DFT results

Au<sub>3</sub>In<sub>2</sub>Pd<sub>4</sub> (C2/m) by OFR2 => DOS within ~0.2 eV of E<sub>F</sub> 0.324 states/eV per atom
PtSrZn (P4/nmm), (100) facet, 6.5-Å-thick slab by r2SCAN => average nearest-neighbor distance ⟨d<sub>NN</sub>⟩ 2.751 Å, slab thickness between the outermost nuclei 4.340 Å, smallest interatomic separation 2.501 Å
CdMgO<sub>3</sub>Zn (P6<sub>3</sub>mc), neutral vacant Cd site, supercell of 48 atoms by PBEsol (remark: doubtful: the moment doesn't fit the electron count, so bands are partly filled on this k-mesh) => computed largest E<sub>g</sub> near the Fermi energy 0.528 eV, computed energy gap between occupied and unoccupied states 0.000 eV
BrHK<sub>2</sub>O (P2<sub>1</sub>/m), (100) facet, 19.0-Å-thick slab by r2SCAN => conduction band minimum below the vacuum level 0.65 eV
MnPd4Cu4 (I4/mmm) by HISS => computed VBM–CBM gap 0.00 eV
Pb<sub>4</sub>S<sub>3</sub>Se<sub>2</sub>Sn (Imm2) by r2SCAN => cell volume per atom 27.4 Å^3/atom
Mn2FeSi (I4/mmm), As substituting for Si, 1 in 8 by SOGGA (remark: doubtful) => DOS within ~0.4 eV of E<sub>F</sub> 0.874 states/eV per atom, spin polarisation of the electronic states near the Fermi level 75.04 %, net spin magnetisation per cell 17.05 μB, maximum spin magnetic moment on a single atom 2.471 μB
TiCrN (P4/nmm) by PBEsol => lowest zone-center optical phonon frequency (negative if imaginary) 191.7 1/cm
Ag<sub>2</sub>BaF<sub>2</sub>SrTe<sub>2</sub> (P4mm) by Hartree-Fock => computed largest E<sub>g</sub> near the Fermi energy 8.213 eV, computed energy gap between occupied and unoccupied states 8.213 eV
NiBiF5 (C2/c), S substituting for F (site 1 of 3), 1 in 20 by LDA+U (remark: not the ground state) => net spin magnetisation per cell 9 μB, maximum spin magnetic moment on a single atom 1.773 μB
Ca2LaSbO6 (P21/c), (001) surface, 16.5 Å film by PBEsol (remark: doubtful: the cells may differ in a second way, such as a distortion that only some of them made, so their differences needn't come from the stated change) => conduction band minimum below the vacuum level 1.40 eV
Cd<sub>3</sub>MgTe<sub>4</sub> (Pm), neutral vacant Cd site (site 3 of 3), supercell of 32 atoms by r2SCAN => average displacement of first-nearest-neighbor atoms away from the defect site -0.196 Å, maximum host-atom displacement 0.240 Å
Mg2YPd3 (P4/mmm) by PBEsol => DOS within ~0.4 eV of E<sub>F</sub> 0.424 states/eV per atom
half-Heusler HfIrSb (F-43m), Y substituting for Hf, 1 in 16 by r2SCAN+D3(BJ) => energy of substitution 0.27 eV
Al<sub>6</sub>C<sub>3</sub>N<sub>2</sub> (R-3m) by HISS => computed largest E<sub>g</sub> near the Fermi energy 0.805 eV, computed energy gap between occupied and unoccupied states 0.805 eV
NbPdZn<sub>2</sub>, (110) thin film, roughly 8 angstroms thick, using the ordered phase's crystallographic axes by BLYP => DOS within ~0.2 eV of E<sub>F</sub> 0.682 states/eV per atom
BiGd<sub>6</sub>O<sub>12</sub> (R-3) by optPBE-vdW => DOS within ~0.4 eV of E<sub>F</sub> 0.283 states/eV per atom, spin polarisation of the electronic states near the Fermi level 92.69 %, maximum spin magnetic moment on a single atom 6.728 μB
LiSeAsS (Cm), (010) surface, 13.2 Å film by TASK => ionisation energy 5.19 eV
PrY3Cu8P8 (I4mm) by PET-OMat-S (machine-learned potential) => cell volume per atom 16.0 Å^3/atom
AgInLaMg (F-43m), (110) facet, 5.1-Å-thick slab by r2SCAN => average nearest-neighbor distance ⟨d<sub>NN</sub>⟩ 2.952 Å, slab thickness between the outermost nuclei 3.033 Å, smallest interatomic separation 2.874 Å
KNa2LaCl6 (R3), neutral Cl vacancy (site 2 of 2), 30-atom cell, from the pure elements by PBEsol => formation enthalpy 4.33 eV
Ga<sub>4</sub>Y (Imma), (100) facet, 6.6-Å-thick slab by PBEsol => workfunction 3.87 eV
Ag<sub>3</sub>Ca<sub>4</sub>Ge (R-3m), neutral B interstitial, supercell of 32 atoms by r2SCAN+SOC => DOS within ~0.4 eV of E<sub>F</sub> 0.438 states/eV per atom
MoP<sub>2</sub> (Cmc2<sub>1</sub>), Ag atom occupying a Mo lattice site, 1 out of 12 by PBEsol => DOS within ~0.4 eV of E<sub>F</sub> 0.228 states/eV per atom
In<sub>5</sub>Se<sub>8</sub> (I-4m2), neutral In-on-Se antisite defect (3-fold site), supercell of 26 atoms by r2SCAN+SOC => DOS within ~0.4 eV of E<sub>F</sub> 0.176 states/eV per atom
Fe3Co4, (001) film, about 10 Å thick ({100} on the underlying cubic axes) by r2SCAN => net spin moment 2.25 μ_B/atom
Cr<sub>2</sub>TaW (P4/mmm) by MS-PBEl => formation energy 0.02 eV/atom
K2NiF4-type Ba<sub>2</sub>O<sub>4</sub>Zr, P atom occupying an O lattice site (next to 2 Zr), 1 out of 20 by HSE06 (remark: doubtful: the cells may be in different spin or electronic states, so their differences needn't come from the stated change) => computed largest E<sub>g</sub> near the Fermi energy 1.852 eV, computed energy gap between occupied and unoccupied states 1.329 eV
Cd<sub>4</sub>MgTe<sub>6</sub>Zn (P3m1), Sb atom occupying a Te lattice site (site 5 of 6), 4.17% Sb doping by HSE03 => computed energy gap between occupied and unoccupied states 0.000 eV
CN<sub>2</sub>Zn (R-3m) by B1WC => computed largest E<sub>g</sub> near the Fermi energy 3.319 eV, computed energy gap between occupied and unoccupied states 3.319 eV; vs measured: CN2Zn (I-42d): band gap = 4.32 eV (indirect gap)
AsBaLi (P-6m2), Sr atom occupying a Ba lattice site, 1 out of 8 by r2SCAN => energy of substitution 0.13 eV
triclinic Ag<sub>2</sub>Mo<sub>2</sub>O<sub>7</sub>, Mg atom occupying an Ag lattice site (5-fold site), 1 out of 8 by r2SCAN => length of lattice vector a 6.011 Å, lattice parameter b 7.591 Å, c-axis length 7.512 Å, average nearest-neighbor distance at the 5-coordinate dopant site 2.077 Å, relative variation of the volume per atom 0.144 %